Formula; Space group; System; Functional; Remark; Result; experimental value
rhombohedral Sb; R-3m; -; r2SCAN; -; calculated band gap 0.0 eV; Sb (amorphous): band gap 0.1 eV
zirconium silicon selenide; P4/nmm; -; LDA; -; average volume per atom 18 Å^3/atom; volume 18.30 Å³/atom (diffraction)
Zn2SSe; P3m1; +0.8% biaxial strain in the (0001) plane; PBEsol; -; softest optical mode frequency at q = 0 (negative if unstable) 59.24 cm⁻¹; -
rocksalt hafnium mononitride; -; at 20 GPa; PBE; -; "density of states N(E) averaged over approximately EF ± 0.2 eV 0.276 states/eV per atom; mean Fermi speed 11.86 10⁵ m/s"; -
hafnium nickel tin half-Heusler; -; -; GW (G₀W₀@PBE); -; calculated min. direct gap 1.888 eV; -
La2BiSb; P4/mmm; -; PET-OMAD-S (machine-learned potential); -; "frequency of the highest optical mode at Γ in the computed cell 101.6 cm⁻¹; enthalpy of mixing ΔH_mix from the Fm-3m end members LaSb and LaBi -2.792 meV/atom"; -
NaInO2; R-3m; -; PBE; -; average volume per atom 13 Å^3/atom; -
ScAgSe2; P-3m1; +1.5% biaxial strain in the (0001) plane; PBEsol; -; "softest optical mode frequency at q = 0 (negative if unstable) 58.74 cm⁻¹; average κL at 300 K 1.075 W/(m K); basal-plane (⊥ c) lattice thermal conductivity at T = 300 K 1.209 W/(m K); c-axis phonon thermal conductivity κph at T = 300 K 0.805 W/(m K); direction-averaged lattice contribution to the thermal conductivity at 300 K with every element isotopically pure 1.076 W/(m K)"; -
Hf3WAl2C2; P3m1; -; PET-MAD-S 1.6 (machine-learned potential); -; compression modulus 149 GPa; -
zincblende zinc(II) sulfide; F-43m; -1.5% uniaxial strain along [111]; PBE+D3; -; average volume per atom 20 Å^3/atom; unstrained ZnS (F-43m): volume 19.78 Å³/atom (diffraction)
Ga4PAsSb2; I-42m; -; PET-OMat-S+D3(BJ) (machine-learned potential); -; "stiffness matrix element C44 44.97 GPa; VRH Poisson's ratio 0.250; Vickers hardness (empirical model) 5.409 GPa; longitudinal wave velocity of the polycrystalline aggregate 4.543 km/s; polycrystalline transverse sound velocity 2.623 km/s; θD from the mean sound velocity 296.3 K"; -
TaNb2; I4/mmm; -; PBEsol; without LO-TO splitting; highest-frequency Γ mode without LO–TO splitting 197 cm⁻¹; -